Simulation summary

compound, space group, case, experiment, theory, remark, result
tetragonal NbGe2, I4/mmm, -, -, PBEsol, -, density of states N(E) averaged over approximately E_F ± 0.2 eV 0.303 states/eV per atom; ⟨v_F⟩ 7.036 10⁵ m/s
monoclinic HfO2, P21/c, -, "smallest direct gap 5.61 eV (monoclinic, powder, 300 K, diffuse reflectance)", HSE06@PBE, -, theoretical minimum direct band gap 5.910 eV
tetragonal MoPdGe, P4/nmm, -, -, TPSS, doubtful: it includes the strain energy of another functional's geometry, E_f -0.11 eV atom⁻¹
orthorhombic GeSi3O8, Cmmm, "(001) biaxial strain, ε = +0.8%", -, HSE06@PBE, -, theoretical minimum direct band gap 5.822 eV
monoclinic Mg4S3Te, Pm, [010] axis strained uniaxially by +1.5%, -, r2SCAN, -, theoretical minimum direct band gap 2.841 eV
diamond cubic Si, Fd-3m, -, band gap 1.11 eV (cubic), HSE06, -, theoretical E_g 1.17 eV
tetragonal Sr2TiNbO6, P4/mmm, "+2.4% equibiaxial strain in (100), other strain components zero", -, r2SCAN, -, density of states N(E) averaged over approximately E_F ± 0.2 eV 0.235 states/eV per atom; strain energy per atom 17.90 meV per atom; mean in-plane normal stress in the tension-positive convention 9.352 GPa
InAl4P5, R3m, -0.5% uniaxial strain along [0001], -, GFN1-xTB (tight binding), -, atomic volume 22.4 Å³/atom
cubic CdSe, F-43m, cell parameters taken from CdS, "unstrained CdSe (zincblende, F-43m): band gap 1.7 eV (300 K)", GW (G₀W₀@PBEsol), -, theoretical E_g 1.49 eV
monoclinic Sc2GeSiO7, Cm, -, -, SevenNet-l3i5 (machine-learned potential), -, atomic volume 12.3 Å³/atom
monoclinic Zr2TiGeO8, Cm, P = 5 GPa, -, PBEsol, doubtful, harmonic average of the effective mass of holes over crystal directions 8.255 m_0
monoclinic TaNbAl4, P2, -, -, optB86b-vdW, -, density of states N(E) averaged over approximately E_F ± 0.4 eV 0.740 states/eV per atom
Lu2FeCoC2, Pmmm, +2.4% biaxial strain in the (100) plane, -, PBEsol, -, cell length a 3.518 angstrom; b-axis lattice constant 3.690 angstrom; lattice parameter c 6.655 angstrom; ρ_calc 9.394 g/cm³; mean nearest-neighbour (NN) spacing 2.012 angstrom; shortest Fe–neighbor distance in the first coordination shell 1.845 angstrom
tetragonal SrIn2Ag, P4/mmm, "+3% strain along the [100] axis, no transverse cell relaxation", -, PET-OMat-S (machine-learned potential), without LO-TO splitting, highest phonon wavenumber at q = 0 (without LO–TO splitting) 119 cm-1
orthorhombic MgZn2O3, Imm2, "+3% equibiaxial strain in (001), other strain components zero", "MgZn2O3 (alloy, P63mc): band gap 3.99 eV (film, optical transmission)", PBEsol, -, theoretical minimum direct band gap 1.246 eV
fcc Ir, Fm-3m, -, bulk modulus 370 GPa (fcc), PBE, -, incompressibility 361 GPa
trigonal C2Si, P3m1, "(0001) biaxial strain, ε = -1.2%", -, PBE, -, cell length a 2.906 angstrom; lattice parameter c 7.230 angstrom; ρ_calc 3.272 g/cm³; mean nearest-neighbour (NN) spacing 1.715 angstrom; shortest Si–neighbor distance in the first coordination shell 1.813 angstrom; maximum first-shell bond length around silicon 1.893 angstrom
trigonal HfTiRuN3, P3m1, -, -, RPBE, -, theoretical E_g 0.00 eV
zinc blende TcN, -, -, -, TPSS, -, density of states N(E) averaged over approximately E_F ± 0.2 eV 0.558 states/eV per atom; ⟨v_F⟩ 2.194 10⁵ m/s
cubic PtCu2, Fm-3m, -, -, WC, -, density of states N(E) averaged over approximately E_F ± 0.2 eV 0.397 states/eV per atom; C11 148.0 GPa; C12 148.9 GPa; C44 -1.22 GPa
orthorhombic AgNbO2S, Ima2, -, -, PBE, -, E_f -1.44 eV atom⁻¹
spinel CdCr2S4, Fd-3m, -, -, r2SCAN, doubtful: it includes the strain energy of another functional's geometry, E_f -1.03 eV atom⁻¹
rhombohedral InAlPAs, R3m, "(10-10) biaxial strain, ε = +2%", -, PBEsol, -, strain energy per atom 7.638 meV per atom; mean in-plane normal stress in the tension-positive convention 2.513 GPa
tetragonal DyCo2SnGe, I4mm, -, -, PET-OMat-S (machine-learned potential), without LO-TO splitting, highest phonon wavenumber at q = 0 (without LO–TO splitting) 291 cm-1
monoclinic CoCrV2O8, C2/m, -, -, PBE+U, -, net spin moment 0.08 μB/atom
tetragonal BaCaVO4, I4mm, -, -, revTPSS, -, theoretical E_g 0.00 eV
monoclinic Y2AlN3, C2/m, -, -, r2SCAN, -, theoretical E_g 1.05 eV
Ru2CoNi2Si10, R3m, -, -, vdW-DF-C09, -, E_f -0.37 eV atom⁻¹
anatase TiO2, I41/amd, -0.75% uniaxial strain along [001], -, Buckingham (force field), -, strain energy per atom 0.333 meV per atom; stress along the uniaxial loading direction (positive for tension) -1.266 GPa
Al2NAs, Pmn21, +1% uniaxial strain along [100], -, LDA, -, theoretical E_g 0.00 eV
TiAl, P4/nmm, -, -, MEAM (force field), without LO-TO splitting, highest phonon wavenumber at q = 0 (without LO–TO splitting) 357 cm-1
Ta3Nb4C7, C2/m, on the lattice of Ta3Nb4N7, -, PBE, -, density of states N(E) averaged over approximately E_F ± 0.4 eV 0.328 states/eV per atom